DFT results

We ran LDA on KCsO (F4̄3m, No. 216) (ε_biax = +1.6% in the (111) plane, all other strains zero) and found that its lowest Γ-point phonon frequency excluding acoustic modes (imaginary reported as negative) is 123.2 cm^-1 and its ⟨ε∞⟩ is 4.008. In experiments on MgH2 (P42/mnm), the refractive index is 1.96 (alpha, rutile type, at 589.3 nm, along c, optical measurement). When α-MgH₂ is calculated with r2SCAN, the lowest Γ-point phonon frequency excluding acoustic modes (imaginary reported as negative) is 196.8 cm^-1, the ⟨ε∞⟩ is 3.631, the direction-averaged n(0) is 1.905 and the refractive index difference ne − no is 0.008. We ran PBE on spinel Cr₂CdS₄ (+0.75% biaxial strain parallel to (001)) and found that its lowest Γ-point phonon frequency excluding acoustic modes (imaginary reported as negative) is 90.28 cm^-1. When a sheet of YLuCl6 (+0.75% biaxial strain in its plane) is calculated with PBEsol, the lowest Γ-point phonon frequency excluding acoustic modes (imaginary reported as negative) is 53.18 cm^-1. When Pb2SeTe (P3m1) is calculated with SevenNet-0 (machine-learned potential), the lowest Γ-point phonon frequency excluding acoustic modes (imaginary reported as negative) is 25.34 cm^-1. When CdSiN2 (R3m) (on the lattice of ZnSiN2) is calculated with PET-OMAD-S (machine-learned potential), the lowest Γ-point phonon frequency excluding acoustic modes (imaginary reported as negative) is -66.53 cm^-1. We ran PBE on MgNa₄Te₂Cl₂ (I4/mmm, No. 139) ([110] axis strained uniaxially by -0.75%) and found that its lowest Γ-point phonon frequency excluding acoustic modes (imaginary reported as negative) is -27.04 cm^-1 and its ⟨ε∞⟩ is 4.579. We ran SevenNet-l3i5 (machine-learned potential) on Nb₂CN (Pmm2, No. 25) (+2% biaxial strain parallel to (100)) and found that its lowest Γ-point phonon frequency excluding acoustic modes (imaginary reported as negative) is 139.6 cm^-1. When 2H-WSe₂ (P6₃/mmc, No. 194) is calculated with LDA+SOC, the lowest Γ-point phonon frequency excluding acoustic modes (imaginary reported as negative) is 24.77 cm^-1. We ran LDA on Hf₂TiSi₆ (C222, No. 21) and found that its lowest Γ-point phonon frequency excluding acoustic modes (imaginary reported as negative) is 108.6 cm^-1. When PbSi₅C₂Ge₄ (Cm, No. 8) is calculated with PET-OMat-S (machine-learned potential), the lowest Γ-point phonon frequency excluding acoustic modes (imaginary reported as negative) is 69.29 cm^-1. We ran PET-MAD-S 1.6 (machine-learned potential) on a 2D sheet of MoS₂ and found that its lowest Γ-point phonon frequency excluding acoustic modes (imaginary reported as negative) is 255.6 cm^-1. We ran PET-MAD-S 1.6 (machine-learned potential) on MoWP₃As (Cm, No. 8) and found that its lowest Γ-point phonon frequency excluding acoustic modes (imaginary reported as negative) is 151.0 cm^-1. When Ga₂InN₃ (I4̄m2, No. 119) is calculated with r2SCAN+D3(BJ), the lowest Γ-point phonon frequency excluding acoustic modes (imaginary reported as negative) is 124.6 cm^-1. We ran Stillinger-Weber (force field) on Cd3SSe2 (I-4m2) and found that its lowest Γ-point phonon frequency excluding acoustic modes (imaginary reported as negative) is 87.55 cm^-1. When Ga₃InN₃As (Cm, No. 8) is calculated with GFN1-xTB (tight binding), the lowest Γ-point phonon frequency excluding acoustic modes (imaginary reported as negative) is 45.99 cm^-1. We ran PBEsol on ordered Zr₀.₅Ti₀.₅O₂ (Cmmm, No. 65) (remark: doubtful) and found that its lowest Γ-point phonon frequency excluding acoustic modes (imaginary reported as negative) is -165.6 cm^-1. We ran PET-OMAD-S (machine-learned potential) on a sheet of SnS2 and found that its lowest Γ-point phonon frequency excluding acoustic modes (imaginary reported as negative) is 192.2 cm^-1. We ran MACE-MPA-0 (machine-learned potential) on Pb₃NSb (Pm3̄m, No. 221) and found that its lowest Γ-point phonon frequency excluding acoustic modes (imaginary reported as negative) is -206.6 cm^-1. We ran PET-MAD-S 1.6 (machine-learned potential) on ordered Na₀.₅Li₀.₅Cl (P4/mmm, No. 123) and found that its lowest Γ-point phonon frequency excluding acoustic modes (imaginary reported as negative) is 40.60 cm^-1. When K2NaFeF6 (Fm-3m) (on the lattice of Rb2NaFeF6) is calculated with MACE-MPA-0 (machine-learned potential), the lowest Γ-point phonon frequency excluding acoustic modes (imaginary reported as negative) is -37.28 cm^-1. When RuPtGeSi (Pm, No. 6) is calculated with SevenNet-l3i5 (machine-learned potential), the lowest Γ-point phonon frequency excluding acoustic modes (imaginary reported as negative) is 54.33 cm^-1. We ran LDA on Ga₂NbTi (Pmmm, No. 47) and found that its lowest Γ-point phonon frequency excluding acoustic modes (imaginary reported as negative) is 88.06 cm^-1. We ran PET-MAD-S 1.6 (machine-learned potential) on GaInAsSb (Pmm2, No. 25) (+3% biaxial strain parallel to (001)) and found that its lowest Γ-point phonon frequency excluding acoustic modes (imaginary reported as negative) is 59.18 cm^-1.